DFT results

formula, symmetry, system, functional, result, measured
PtNaRbI6, "F-43m, no. 216", -, GGA-PBEsol, lowest optical phonon at the zone centre (negative if imaginary) -68.72 cm⁻¹, -
Ta3Nb, "P4/mmm, no. 123", -, SevenNet-0 (machine-learned potential), lowest optical phonon at the zone centre (negative if imaginary) 62.09 cm⁻¹, -
Ga3InTe4, "P3m1, no. 156", -, PET-OMat-S+D3(BJ) (machine-learned potential), lowest optical phonon at the zone centre (negative if imaginary) 19.93 cm⁻¹, -
Ga2CdSiO6, "P-6m2, no. 187", -, SevenNet-l3i5 (machine-learned potential), lowest optical phonon at the zone centre (negative if imaginary) -276.9 cm⁻¹, -
cubic Li2S, -, -, PET-MAD-S 1.6 (machine-learned potential), lowest optical phonon at the zone centre (negative if imaginary) 331.8 cm⁻¹, -
In2Ti4SiO, "P-3m1, no. 164", -, MACE-MPA-0 (machine-learned potential), lowest optical phonon at the zone centre (negative if imaginary) 56.51 cm⁻¹, -
MoWS4, "Pm, no. 6", "biaxial ε∥ = +0.5%, (001) plane", PBE+D3(BJ), lowest optical phonon at the zone centre (negative if imaginary) 147.2 cm⁻¹; mean electronic relative permittivity 12.49; long-wavelength refractive index (mean over directions) 3.534, -
MoTiLi2O6, "R3, no. 146", -, GGA-PBE, lowest optical phonon at the zone centre (negative if imaginary) 153.1 cm⁻¹; mean electronic relative permittivity 5.767; long-wavelength refractive index (mean over directions) 2.401; birefringence (extraordinary less ordinary index) -0.124, -
SrKCO3F, "P-6m2, no. 187", "ε_[0001] = +1.5%, uniaxial", r²SCAN, lowest optical phonon at the zone centre (negative if imaginary) 74.35 cm⁻¹; mean electronic relative permittivity 2.239; long-wavelength refractive index (mean over directions) 1.496; birefringence (extraordinary less ordinary index) -0.109, "unstrained SrKCO3F (P-6m2): size of the birefringence = 0.1049 (at 1064 nm, refractive indices measured at five wavelengths)"
InMn2B2, "Cmmm, no. 65", -, GGA-PBEsol, lowest optical phonon at the zone centre (negative if imaginary) 97.47 cm⁻¹, -
SnCdTeSe, C2, -, PET-OMAD-S (machine-learned potential), lowest optical phonon at the zone centre (negative if imaginary) 31.69 cm⁻¹, -
AgNi, "P-6m2, no. 187", -, PET-OMat-S (machine-learned potential), lowest optical phonon at the zone centre (negative if imaginary) 96.29 cm⁻¹, -
1H-AlCaSi, -, "biaxial ε∥ = +1.5%, (0001) plane", PBE+rVV10L, lowest optical phonon at the zone centre (negative if imaginary) 110.9 cm⁻¹, -
α-Ti, "P6_3/mmc, no. 194", -, GGA-PBE, lowest optical phonon at the zone centre (negative if imaginary) 132.6 cm⁻¹, -
LiNa4Br5, "I4/mmm, no. 139", "ε_[001] = -1%, uniaxial", GGA-PBE, lowest optical phonon at the zone centre (negative if imaginary) -104.5 cm⁻¹; mean electronic relative permittivity 2.922, -
CoAgO2, "R-3m, no. 166", "ε_[0001] = -0.75%, uniaxial", CHGNet 0.3.0+D3(BJ) (machine-learned potential), lowest optical phonon at the zone centre (negative if imaginary) 65.64 cm⁻¹, -
WMoTe4, Pmmn, +0.75% uniaxial strain along [001], rVV10, lowest optical phonon at the zone centre (negative if imaginary) 21.61 cm⁻¹, -
w-BN, -, "under biaxial strain of +2% in the (10-10) plane, other dimensions fixed", GGA-PBE, lowest optical phonon at the zone centre (negative if imaginary) 465.8 cm⁻¹, -
GeSiC2, "P3m1, no. 156", -, MACE-MPA-0 (machine-learned potential), lowest optical phonon at the zone centre (negative if imaginary) 192.8 cm⁻¹, -
GaSc3Y2N6, "C2/m, no. 12", -, r²SCAN, lowest optical phonon at the zone centre (negative if imaginary) -75.59 cm⁻¹, -
GaNaK2As2, "Ibam, no. 72", "biaxial ε∥ = -3%, (001) plane", GGA-PBEsol, lowest optical phonon at the zone centre (negative if imaginary) 71.84 cm⁻¹, -
ZnMgO2, "P-4m2, no. 115", "biaxial ε∥ = +0.5%, (001) plane", PET-MAD-S 1.6 (machine-learned potential), lowest optical phonon at the zone centre (negative if imaginary) 191.1 cm⁻¹, -
SnCuNi2, "P-6m2, no. 187", -, PET-OMat-S (machine-learned potential), lowest optical phonon at the zone centre (negative if imaginary) 132.9 cm⁻¹, -
NbTaTl2O6, "P4/mmm, no. 123", -, GGA-PBEsol, lowest optical phonon at the zone centre (negative if imaginary) -235.8 cm⁻¹, -
Sn2NCl, "P-4m2, no. 115", -, PET-OMat-S (machine-learned potential), lowest optical phonon at the zone centre (negative if imaginary) -44.59 cm⁻¹, -
Sn2LaNaO6, "I-42m, no. 121", -, MACE-MPA-0 (machine-learned potential), lowest optical phonon at the zone centre (negative if imaginary) -138.4 cm⁻¹, -
MgCdZn2O4, P3m1, -, GGA-PBEsol, lowest optical phonon at the zone centre (negative if imaginary) 46.49 cm⁻¹, -
SrGaGeH, P3m1, -, r²SCAN, lowest optical phonon at the zone centre (negative if imaginary) 115.5 cm⁻¹, -
beta-Li3N, -, "biaxial ε∥ = +2.25%, (10-10) plane", LDA, lowest optical phonon at the zone centre (negative if imaginary) 225.3 cm⁻¹; mean electronic relative permittivity 5.396; long-wavelength refractive index (mean over directions) 2.323, "unstrained Li3N (P6/mmm): refractive index = 2.12 (at 589 nm, only one index listed)"
WPI, -, "2D form, in-plane strain: +1.5%, biaxial", r²SCAN, lowest optical phonon at the zone centre (negative if imaginary) 75.02 cm⁻¹, -
PdNiCoWSi8, "R3m, no. 160", -, PET-OMat-S (machine-learned potential), lowest optical phonon at the zone centre (negative if imaginary) 60.58 cm⁻¹, -
AlNiCoRe, "P4mm, no. 99", -, SevenNet-l3i5 (machine-learned potential), lowest optical phonon at the zone centre (negative if imaginary) 93.06 cm⁻¹, -